PBE predicts that the (11-20) surface of Hg3SeTe2 in P3m1 (4.5 Å film) has an ionization potential of 5.0 eV.
PBE+SOC gives the (100) surface of matlockite (PbFCl) in P4/nmm (4.1 Å film) an ionization potential of 7.2 eV.
HSE06@PBE gives a (110) slab of NaLaO2 (around 8 angstroms thick, outermost lanthanum swapped out for lutetium) an ionization potential of 5.6 eV.
rev-vdW-DF2 predicts that an ultrathin sheet of GeSb2Se4 (remark: doubtful) has an ionization potential of 5.0 eV.
RPBE predicts that an ultrathin sheet of Sc3Sb3Se2STe6 (remark: doubtful) has an ionization potential of 4.1 eV.
LDA predicts that the (110) TiSnS4 surface in #74 (film 12.5 angstroms in thickness) has an ionization potential of 6.2 eV.
HSE06@PBE gives the (110) surface of zinc-blende GaP in F-43m (5.8 Å film) an ionization potential of 5.9 eV. When the (110) surface of GaP (F-43m) is measured, the ionisation energy is 5.98 eV (single crystal, (110) face, 1x1 surface).
HSE06 predicts that an ultrathin sheet of WS3 in #130 (2-layer) has an ionization potential of 6.2 eV.
MS2 predicts that an ultrathin sheet of r-BN (4-layer) (remark: doubtful) has an ionization potential of 5.9 eV.
HSE06@PBE predicts that the (11-20) K2PdC2 surface in #164 (film 5.2 angstroms in thickness) has an ionization potential of 2.5 eV.
LDA gives the (110) ordered Rb0.5Na0.5F surface in #123 (film 5.3 angstroms in thickness) an ionization potential of 5.7 eV.
r2SCAN predicts that the (11-20) PbCdSSe surface in #160 (film 4.0 angstroms in thickness) has an ionization potential of 5.3 eV.
PBEsol predicts that the (100) CrNbO4 surface in #119 (film 3.9 angstroms in thickness) has an ionization potential of 5.1 eV.
PBE gives the (11-20) surface of InAlNSb in P3m1 (3.9 Å film) an ionization potential of 4.9 eV.
HSE06@PBE predicts that a (001) slab of HfO2 (around 10 angstroms thick, outermost oxygen swapped out for selenium) has an ionization potential of 7.1 eV.
rev-vdW-DF2 predicts that the (100) LiBiSeTe surface in #31 (film 4.4 angstroms in thickness) has an ionization potential of 5.0 eV.
PBE+D3(BJ) gives the (110) chalcopyrite-type CuPN2 surface (film 9.3 angstroms in thickness) an ionization potential of 5.5 eV.
PBE0@PBE predicts that a sheet of SnGeS4 in P2/m (1 layer) has an ionization potential of 7.4 eV.
r²SCAN+rVV10 predicts that the (010) NiNbO4 surface in #13 (film 10.9 angstroms in thickness) has an ionization potential of 8.0 eV.
PBE predicts that the (110) TiSiO4 surface in #109 (film 8.8 angstroms in thickness) has an ionization potential of 7.7 eV.
r2SCAN predicts that the (10-10) MgTe surface in #186 (film 12.0 angstroms in thickness) has an ionization potential of 5.8 eV.
PBEsol gives the (11-20) MgGeN2 surface in #166 (film 7.4 angstroms in thickness) an ionization potential of 4.3 eV.
PBE+D3(BJ) predicts that an ultrathin sheet of ordered WS0.5Se1.5 in #26 (1-layer) (remark: doubtful) has an ionization potential of 5.3 eV.
HSE06@PBE gives the (11-20) CsAsF6 surface in #148 (film 3.7 angstroms in thickness) an ionization potential of 10.8 eV.
PBE+D3(BJ) gives the (001) CaCl2-type CaBr2 surface in #58 (film 6.5 angstroms in thickness) an ionization potential of 6.0 eV.
PBE+D3(BJ) gives an ultrathin sheet of SbVC2 in #160 (2-layer) (remark: doubtful) an ionization potential of 5.7 eV.
RPBE gives a (11-20) slab of GeTe (around 10 angstroms thick, outermost germanium swapped out for lead) an ionization potential of 3.8 eV.
HSE06@PBE gives the (100) surface of Zn4Se2TeS in I-42m (11.4 Å film) an ionization potential of 5.1 eV.
vdW-DF gives an ultrathin sheet of γ-GaSe (1-layer) an ionization potential of 5.9 eV. In the lab, GaSe (phase not stated) shows an ionisation energy of 5.4 eV.
PBE gives the (010) m-LaNbO4 surface (film 17.1 angstroms in thickness) an ionization potential of 6.6 eV.
r2SCAN gives the (100) surface of SrZnNF in P4/nmm (3.7 Å film) an ionization potential of 3.0 eV.
PBE predicts that the (110) sphalerite ZnTe surface (film 13.1 angstroms in thickness) has an ionization potential of 5.2 eV. When it is measured, the ionisation energy is 5.76 eV ((110) face).